First-principles data

## Ta<sub>4</sub>Mn<sub>5</sub>Al intermetallic in P4/mmm, tetragonal
r2SCAN results
calculated band gap: 0.00 eV

## BiNbO4 in C2/c
r2SCAN results
volume per atom: 15.5 Å3/atom
lab value: BiNbO4 (P-1): volume 13.55 Å³/atom (diffraction)

## CsSb$_3$Zn$_4$ in P4/mmm
r2SCAN+rVV10 results
calculated band gap with SOC: 0.00 eV

## ZrAl<sub>2</sub>Si (zirconium aluminum silicide) in Cmcm, orthorhombic
r2SCAN results
per-atom electron population of the occupied Zr(4d) states: 3.4
mean energy of the filled zirconium 4d states measured from the Fermi level: -2.39 eV
per-atom electron population of the occupied Al(3p) states: 2.1
mean energy of the filled aluminum 3p states measured from the Fermi level: -4.35 eV
per-atom electron population of the occupied Si(3p) states: 2.9
mean energy of the filled silicon 3p states measured from the Fermi level: -4.59 eV

## Ba<sub>3</sub>Fe<sub>3</sub>N<sub>5</sub> (barium iron nitride) in P-1, triclinic
r2SCAN results
Ba-5d N(E<sub>F</sub>) per eV per Ba atom: 0.070
Fe-3d N(E<sub>F</sub>) per eV per Fe atom: 0.31
N-2p N(E<sub>F</sub>) per eV per N atom: 0.17

## C<sub>4</sub>H<sub>7</sub>CdN<sub>3</sub>O<sub>6</sub>S in P-1, triclinic
r2SCAN+rVV10 shifted to the HSE06 gap results
long-wavelength refractive index: 1.72
high-frequency relative permittivity: 2.96
n at 589 nm: 1.75
Δn (long-wavelength limit): 0.185
Δn(589 nm): 0.205
V-number: 33

## MgAg<sub>3</sub>Sn intermetallic in Cmcm, orthorhombic
r2SCAN results
shear modulus: 20.2 GPa
Young's modulus: 55.8 GPa
Poisson's ratio ν: 0.38
volumetric mass density: 8.19 g/cc
bulk modulus (K): 78.0 GPa
elastic anisotropy (universal index): 2.5

## Ge2 Hg1 Np1 O8 in C2/m, monoclinic
HSE06 results
calculated band gap: 2.99 eV

## Li2CrHfS4 in P2/m
r2SCAN results
principal component of the electric field gradient at the chromium site: -3.43 ×10²¹ V/m²
asymmetry parameter η of the Cr EFG tensor: 0.14
absolute value of the nuclear quadrupole coupling constant of chromium: 12.4 MHz
highest zero-field quadrupole resonance frequency of the Cr nuclei: 6.24 MHz
principal component of the electric field gradient at the hafnium site: -3.19 ×10²¹ V/m²
asymmetry parameter η of the Hf EFG tensor: 0.46

## TiTaSnC in P-6m2
r2SCAN results
formation energy per atom: -0.60 eV per atom

## Ba<sub>2</sub>Ag<sub>3</sub>Zn<sub>4</sub>Ga intermetallic in P-4m2, tetragonal
r2SCAN results
bare Drude plasma energy: 3.87 eV
lowest bare plasma energy over all polarisations: 2.94 eV
lowest-energy plasmon: 9.46 eV
plasmonic quality factor −ε<sub>1</sub>/ε<sub>2</sub> at 633 nm: 0.90
solar absorptance α<sub>s</sub> (opaque): 29 %
visible light transmittance of a 10 nm film: 28 %

## Ni3AgSb8 in R-3
r2SCAN results
maximum ρλ over the transport axes: 26.3 ×10⁻¹⁶ Ω m²

## CeNiGa<sub>2</sub> intermetallic in Cmmm, orthorhombic
r2SCAN results
volume per atom: 18.9 Å3/atom

## Ac2N2Se in C2/c
r2SCAN with spin–orbit coupling results
valence-band spin-splitting energy: 0.00 meV
k-linear spin-splitting coefficient of the valence band: 0.00 eV Å
spin splitting Δ<sub>CB</sub>: 0.00 meV
conduction-band spin-splitting coefficient α: 0.00 eV Å

## SrAu2Zn5 in Immm
r2SCAN results
reflectivity at 450 nm: 75 %
reflectivity at 550 nm: 74 %
reflectivity at 633 nm: 75 %
reflectivity at 650 nm: 74 %

## KTlPu<sub>2</sub>Br<sub>8</sub> (potassium thallium plutonium bromide) in P2/m, monoclinic
r2SCAN+rVV10 results
total magnetic moment per atom: 0.00 μB/atom